Computed values

* Be2Al2Si2P5N (P1): WC computed electronic band gap 0.90 eV
* Ge₂Bi₂TeSe₅ (No. 8): HSE06+D3(BJ) computed electronic band gap 0.93 eV
* 3R-molybdenum diselenide (No. 160), +2.4% (0001) biaxial strain, out-of-plane dimension fixed: HSE06+D3(BJ) computed electronic band gap 1.06 eV [observed: MoSe2 (3-layer polytype, R3m): optical gap 1.4 eV (nanostructure, 2 layers, 4 K, photoluminescence)]
* Li2ZnIn2Se4S (Cm): PBEsol computed electronic band gap 1.42 eV
* Zr-Ir-Ga compound ZrIr₂Ga (No. 139), fixed TiIr₂Ga cell: WC computed electronic band gap 0.00 eV
* ordered AlP₀.₈As₀.₂ (No. 44): PBEsol computed electronic band gap 1.28 eV
* CuAu-ordered copper indium sulfide (No. 115), +0.5% isotropic strain within the (001) plane: r2SCAN computed electronic band gap 0.31 eV [observed: unstrained CuInS2 (I-42d): band gap 1.53 eV (bulk)]
* LiCuGa₂Se₃S (No. 1): r2SCAN computed electronic band gap 1.53 eV
* ordered Zr₀.₅Ti₀.₅O₂ (No. 5), +3% (001) biaxial strain, out-of-plane dimension fixed: evGW0@PBEsol computed electronic band gap 5.33 eV [observed: unstrained Zr0.5Ti0.5O2 (alloy, Pbcn): band gap 3.65 eV (diffuse reflectance at room temperature)]
* germanium diselenide (GeSe₂) (No. 152): B1WC computed electronic band gap 2.05 eV [observed: GeSe2 (amorphous): optical gap 2.1 eV (298 K)]
* silver cadmium tin telluride (Ag₂CdSnTe₄) (No. 121): r2SCAN0 computed electronic band gap 1.37 eV
* H₄PbNCl₃ (No. 146), external pressure of 8 GPa: HSE06 computed electronic band gap 2.62 eV
* Co5Ge (Amm2): HISS (remark: doubtful: the cell isn't fully relaxed) computed electronic band gap 0.00 eV
* Ca-Rh-Hg compound Ca₂Rh₂Hg (No. 71), fixed Ca₂Rh₂Zn cell: HSE06 computed electronic band gap 0.00 eV
* cobalt aluminum silicide (Co₂AlSi) (No. 225), +1.6% isotropic strain within the (110) plane: r2SCAN computed electronic band gap 0.00 eV
* chalcopyrite copper gallium telluride: HSE06 computed electronic band gap 1.32 eV [observed: band gap 1.23 eV (chalcopyrite)]
* Co-Ni-Ag-Ir compound CoNiAgIr (No. 25): r2SCAN computed electronic band gap 0.00 eV
* thallium lithium magnesium oxide (TlLiMg₃O₄) (No. 8): LDA computed electronic band gap 2.72 eV
* francium cadmium hydride (Fr₂CdH₄) (No. 139), shear strain of +1.8% between the [001] and [110] directions: HISS computed electronic band gap 2.56 eV
* tritin tetroxide (Sn₃O₄) (No. 55): DD-r2SCANH computed electronic band gap 2.34 eV [observed: Sn3O4 (phase not stated): optical gap 2.73 eV (microwave-hydrothermal flower-like microspheres)]
* Ba₃HfZrTiO₉ (No. 156), +1% isotropic strain within the (0001) plane: PBEsol computed electronic band gap 2.52 eV
* La-Pd-Sn compound La₂Pd₂Sn (No. 71): BEEF-vdW computed electronic band gap 0.00 eV
* ordered Sc₀.₅Al₀.₅N (No. 141), +0.75% isotropic strain within the (001) plane: HSE06 computed electronic band gap 2.12 eV
* α-AlF3 (R-3c): vdW-DF computed electronic band gap 7.59 eV [observed: band gap 11.0 eV (approximate value)]